Simulation summary

We ran r2SCANh on O3RbSb [Pm-3m] and found that its average volume per atom is 13 A^3/atom.

When LaNiO4Sr [I4mm] is calculated with r2SCAN+rVV10, the average volume per atom is 13 A^3/atom.

We ran r2SCAN meta-GGA on VZn3 [P4/mmm] and found that its average volume per atom is 14 A^3/atom. When VZn3 (Pm-3m) is measured, the volume is 14.24 Å³/atom (diffraction).

When KLiO5Si2 [P21] is calculated with r2SCAN meta-GGA, the average volume per atom is 13 A^3/atom. Experimentally, it has a volume of 12.99 Å³/atom (150 K, diffraction).

We ran r2SCAN+U on ClF3MnRb [P-62m] and found that its average volume per atom is 20 A^3/atom.

When Ca3GdSbTe3 [Pm-3m] is calculated with r2SCAN meta-GGA, the average volume per atom is 32 A^3/atom.

When NaO6VW [Cm] is calculated with r2SCAN+rVV10, the average volume per atom is 13 A^3/atom.

When LiHfIr2H6 [Fm-3m] is calculated with r2SCAN meta-GGA, the average volume per atom is 9 A^3/atom.

When CrO6RuSr2 [Pmma] is calculated with r2SCAN+U, the average volume per atom is 12 A^3/atom.

We ran GGA-PBE on CsSbSiS4 [P21] and found that its average volume per atom is 30 A^3/atom.

When MgSO4 [Cmcm] is calculated with r2SCAN+rVV10, the average volume per atom is 11 A^3/atom. Experiment gives it a volume of 10.96 Å³/atom (4 K, diffraction).

When AlVMoO7 [Pnma] is calculated with r2SCAN meta-GGA, the average volume per atom is 14 A^3/atom. As measured, it has a volume of 13.97 Å³/atom (293 K, diffraction).

When Cu5La2Zn12 [R-3m] is calculated with r2SCAN meta-GGA, the average volume per atom is 16 A^3/atom.

When Ca3In [P63/mmc] is calculated with r2SCAN meta-GGA, the average volume per atom is 34 A^3/atom.

When TlAuCl2 [I4/mcm] is calculated with r2SCAN+rVV10, the average volume per atom is 27 A^3/atom.

When Ca2PdRh2Si [C2/m] is calculated with r2SCAN meta-GGA, the average volume per atom is 17 A^3/atom.

We ran GGA-PBE on B2Co8Fe7Mn2 [Cmmm] and found that its average volume per atom is 11 A^3/atom.

When Co3B [Pnma] is calculated with r2SCAN meta-GGA, the average volume per atom is 9 A^3/atom. When it is measured, the volume is 9.54 Å³/atom (diffraction).

When CaLi2Se4Th [Pm] is calculated with rev-vdW-DF2, the average volume per atom is 27 A^3/atom.

When Sr2FeSbO6 [P21/c] is calculated with r2SCAN+U, the average volume per atom is 12 A^3/atom.

We ran r2SCAN+rVV10 on SrN [C2/m] and found that its average volume per atom is 21 A^3/atom.

When NaO4Re [F-43m] is calculated with r2SCAN meta-GGA, the average volume per atom is 33 A^3/atom.

When NiMnCr2O6 [R3] is calculated with r2SCAN meta-GGA, the average volume per atom is 10 A^3/atom.

We ran GGA-PBE on Br2CuNa [R-3m] and found that its average volume per atom is 34 A^3/atom.